{"compound": "NaSrIn3P4", "space_group": "P-43m", "method": "r2SCAN meta-GGA", "unit cell dimension a [angstrom]": 6.293, "density ρ [g/cm3]": 3.857, "average nearest-neighbor distance [angstrom]": 2.656, "shortest Na nearest-neighbour distance [angstrom]": 2.599, "maximum first-shell bond length around sodium [angstrom]": 2.599}
{"compound": "SiGe", "space_group": "Pmma, orthorhombic", "system": "under uniaxial strain of +3.6% in the [001] direction, other dimensions fixed", "method": "GFN1-xTB (tight binding)", "remark": "without LO-TO splitting", "top zone-centre optical mode [cm-1]": 399, "experiment": "Si0.5Ge0.5 (diamond-type random alloy, Fd-3m): highest zone-centre phonon = 490 cm⁻¹ (film, 300 K, Raman scattering)"}